crystal & space group & case & method & theoretical band gap [eV] & measured \\
\hline
PbV2O6 & C2/m & +1.5% biaxial strain in the (001) plane, other dimensions held & HSE06 & 3.37 & unstrained PbV2O6 (Pnma): band gap 2.6 eV \\